DFT results

Within LDA, MgZnO2 [P3m1] (+1.5% biaxial strain in the (0001) plane) is found to have a theoretical minimum vertical band gap of 1.827 eV. Experiment gives MgZnO2 (alloy, P63mc) a band gap of 4.5 eV (film).

Hf3ZrO8 [I-42m] (+2.4% biaxial strain in the (100) plane, other dimensions held) was studied in PBE (remark: doubtful), where its conduction-band effective mass equals 1.49 m0.

LiCoGa2 [Fm-3m] was studied in LDA, where its E_form equals -0.4 eV/atom.

Within PBE, CsNaCl2 [R-3m] (+1.5% biaxial strain in the (0001) plane) is found to have an ε_zz (z normal to the (0001) plane) of -1.177 %.

Sn3GeO8 [Immm] (+1% biaxial strain in the (100) plane) was studied in rigid-ion Morse (force field), where its strain energy equals 2.972 meV per atom and its mean in-plane stress (negative in compression) equals 4.149 GPa.

TiHfO4 [Cmmm] (on the lattice of SnHfO4) was studied in PBEsol (remark: without LO-TO splitting), where its highest phonon wavenumber at q = 0 (without LO–TO splitting) equals 707 cm^-1.

Within optB88-vdW, SrMgVO4 [I4mm] is found to have a magnetic moment per atom of 0.1 μB per atom.

Within SevenNet-0 (machine-learned potential), A15 Nb3Au is found to have an E_form of -0.1 eV/atom.

LaCoAl4 [Pmma] (-1.6% uniaxial strain along [001]) was studied in PBEsol, where its mean density of states in a window of roughly ±0.4 eV centred on E_F equals 0.300 states/eV per atom, its strain energy equals 2.147 meV per atom and its longitudinal stress in uniaxial tension (+) or compression (−) equals -2.447 GPa.

Within PBE, Pd2GeSi [Pmn21] (-0.75% uniaxial strain along [001]) is found to have a mean density of states in a window of roughly ±0.2 eV centred on E_F of 0.263 states/eV per atom, a strain energy of 0.343 meV per atom and a longitudinal stress in uniaxial tension (+) or compression (−) of -0.802 GPa.

Within PBE, Ta2Si [I4/mcm] is found to have a volume per atom of 16 Å3/atom.

Within PBEsol, Pd [Fm-3m] is found to have a volume per atom of 15 Å3/atom. In experiments on it, the volume is 14.75 Å³/atom (diffraction).

Fe5Ni [R-3m] (-0.8% biaxial strain in the (11-20) plane) was studied in PBE, where its mean density of states in a window of roughly ±0.2 eV centred on E_F equals 0.957 states/eV per atom, its degree of spin polarisation around E_F equals -51.94 %, its largest local magnetic moment (spin contribution) equals 2.809 μ_B, its strain energy equals 0.658 meV per atom and its mean in-plane stress (negative in compression) equals -0.850 GPa.

Within vdW-DF2, 1T-HfSe2 [P-3m1] (+0.5% biaxial strain in the (0001) plane) is found to have a hole effective mass (harmonic mean over directions) of 0.610 m0, a strain energy of 0.540 meV per atom and a mean in-plane stress (negative in compression) of 0.592 GPa.

wurtzite GaSb [P63mc] (at 4 GPa) was studied in PBEsol, where its volume change equals -6.429 %.

La2YAl3O9 [P-3m1] was studied in PBE, where its Debye temperature Θ_D from the average sound velocity equals 659.3 K.

ZrSi5N8 [Pm] (-2.4% biaxial strain in the (100) plane) was studied in GFN1-xTB (tight binding), where its strain energy equals 10.59 meV per atom and its mean in-plane stress (negative in compression) equals -5.997 GPa.

NbTiMoN3 [Amm2] (+1.6% biaxial strain in the (001) plane) was studied in LAK, where its mean density of states in a window of roughly ±0.2 eV centred on E_F equals 0.081 states/eV per atom.

WMoS2Se2 [P-3m1] (-0.5% uniaxial strain along [1-100]) was studied in PBEsol, where its theoretical VBM–CBM gap equals 0.5 eV. As measured, WMoS2Se2 (alloy, P63/mmc) has an optical gap of 1.74 eV (nanostructure, UV-Vis absorbance).

M'-type YTaO4 (+1.6% biaxial strain in the (001) plane) was studied in PBE, where its maximum first-shell bond length around oxygen equals 2.009 Å and its ε_zz (z normal to the (001) plane) equals -0.963 %.

InGaAl2N4 [P-42m] (+1% biaxial strain in the (001) plane) was studied in PBE0, where its theoretical minimum vertical band gap equals 3.805 eV.

Within LDA, ZrSeTe [P-6m2] (-1% uniaxial strain along [11-20]) is found to have a strain energy of 0.307 meV per atom and a longitudinal stress in uniaxial tension (+) or compression (−) of -0.337 GPa.

HfZr3O8 [I-42m] (at 6 GPa) was studied in SevenNet-l3i5+D3(BJ) (machine-learned potential) (remark: without LO-TO splitting), where its highest phonon wavenumber at q = 0 (without LO–TO splitting) equals 693 cm^-1.

MgPbO2 [P4mm] was studied in rev-vdW-DF2, where its unit-cell parameter a equals 3.985 Å, its cell length c equals 13.36 Å, its mass per unit volume equals 6.190 g cm⁻³ and its average distance from each atom to its closest neighbor equals 2.144 Å.

MnSeO4 [Cmcm] (spins ferromagnetic) was studied in r²SCAN, where its magnetic moment per atom equals 0.8 μB per atom.

Ta3WC4 [P-1] (C2/m order with 42% unlike pairs) was studied in r²SCAN, where its mean density of states in a window of roughly ±0.4 eV centred on E_F equals 0.305 states/eV per atom.

Within r²SCAN, CsH2PO4 [P21/m] (-4.5% uniaxial strain along [001], other dimensions held) (remark: without LO-TO splitting) is found to have a highest phonon wavenumber at q = 0 (without LO–TO splitting) of 2915 cm^-1. In experiments on unstrained CsH2PO4 (P21), the highest zone-centre phonon is 2680 cm⁻¹ (80 K, Raman).

fcc Nb was studied in PBE, where its unit-cell parameter a equals 4.214 Å, its mass per unit volume equals 8.248 g cm⁻³ and its average distance from each atom to its closest neighbor equals 2.980 Å. Measurements on Nb (Im-3m) find a density of 8660 kg/m³ (293 K).

Within r²SCAN, In4Al2As5Sb [Cm] is found to have a volume per atom of 28 Å3/atom.

Within EAM (force field), TiAu [Pm-3m] (on the lattice of TiPt) (remark: without LO-TO splitting) is found to have a highest phonon wavenumber at q = 0 (without LO–TO splitting) of 214 cm^-1.

Within SevenNet-l3i5 (machine-learned potential), Mn2Ni4CdSi [R-3m] is found to have a B_0 of 112 GPa.

Within LDA, CdVO3 [Cmmm] (remark: without LO-TO splitting) is found to have a highest phonon wavenumber at q = 0 (without LO–TO splitting) of 876 cm^-1.